{"compound": "face-centered cubic Co", "method": "SevenNet-0 (machine-learned potential)", "modulus of rigidity (Hill average) [GPa]": 56.41, "Young's modulus (Voigt–Reuss–Hill average) [GPa]": 146.7, "elastic stiffness c11 [GPa]": 168.6, "elastic stiffness c12 [GPa]": 99.54, "elastic stiffness c44 [GPa]": 78.39, "ν_VRH": 0.300, "measured": "Young's modulus 199.7 GPa (β (fcc), 298 K), C11 225 GPa (298 K), C12 160 GPa (298 K), C44 92 GPa (298 K), Poisson's ratio 0.337 (β (fcc), 298 K); Co (P63/mmc): shear modulus 80 GPa (298 K)"}
{"compound": "PdNi", "space_group": "R-3m", "method": "PBEsol", "magnetization M [Bohr magnetons per atom]": 0.54}
{"compound": "Fe2Ni", "space_group": "I4/mmm", "system": "started as I4/mmm", "method": "MACE-MPA-0 (machine-learned potential)", "E_form [eV atom⁻¹]": 0.00}
{"compound": "Ga₅P₂As₂Sb", "space_group": "R3m, #160", "method": "MACE-MPA-0+D3(BJ) (machine-learned potential)", "modulus of rigidity (Hill average) [GPa]": 34.70, "Young's modulus (Voigt–Reuss–Hill average) [GPa]": 89.74, "elastic stiffness c11 [GPa]": 120.7, "elastic stiffness c12 [GPa]": 46.07, "elastic stiffness c13 [GPa]": 44.31, "elastic stiffness c33 [GPa]": 140.9}
{"compound": "Al₂Cd₄AuIr", "space_group": "R3m, #160", "method": "SevenNet-l3i5 (machine-learned potential)", "remark": "without LO-TO splitting", "highest Γ-point phonon frequency [1/cm]": 326}
{"compound": "1T-SnSe₂", "space_group": "P3̄m1, #164", "system": "-1.5% biaxial strain in the (0001) plane, other dimensions held", "method": "MACE-MPA-0+D3(BJ) (machine-learned potential)", "softest optical mode frequency at q = 0 (negative if unstable) [1/cm]": 119.8}
{"compound": "B3 AlSb", "method": "r2SCAN", "atomic volume [Å3/atom]": 29.6, "measured": "volume 28.86 Å³/atom (diffraction)"}
{"compound": "CuHf", "space_group": "P6̄m2, #187", "system": "on the lattice of TiCu", "method": "PBE", "average distance from each atom to its closest neighbor [Å]": 2.702, "⟨d_NN⟩ (Hf site, 12-fold coordination) [Å]": 2.732}
{"compound": "Fe₃Zr₂Si", "space_group": "P6₃/mmc, #194", "method": "PBE", "magnetization M [Bohr magnetons per atom]": 0.65}
{"compound": "Li2ZrF6", "space_group": "P-31m", "system": "+0.5% biaxial strain in the (0001) plane", "method": "RPBE", "remark": "doubtful", "electron band mass [mₑ]": 4.92}
{"compound": "Co2Cu2Al", "space_group": "Imm2", "system": "-1% uniaxial strain along [100]", "method": "optB88-vdW", "calculated band gap [eV]": 0.00}
{"compound": "Mg₂AsBr", "space_group": "R3m, #160", "method": "LDA", "remark": "without LO-TO splitting", "highest Γ-point phonon frequency [1/cm]": 336}
{"compound": "CoSi", "space_group": "Pmmn", "method": "PBEsol", "electronic DOS in a window of about ±0.2 eV centered on the Fermi energy [states/eV per atom]": 0.662, "mean carrier speed at the Fermi energy [10⁵ m/s]": 2.665, "spin polarisation in the vicinity of the Fermi level [%]": 5.67, "largest on-site spin moment [μB]": 0.411}
{"compound": "Mn₃Sb₄O₆F₆", "space_group": "I4̄3m, #217", "method": "PBE+U", "largest on-site spin moment [μB]": 4.660}
{"compound": "RbK₃SeTe₄", "space_group": "Ima2, #46", "method": "PBE", "E_form [eV atom⁻¹]": -0.60}
{"compound": "Mn3Fe3C", "space_group": "Fd-3m", "method": "PBE", "largest on-site spin moment [μB]": 2.330}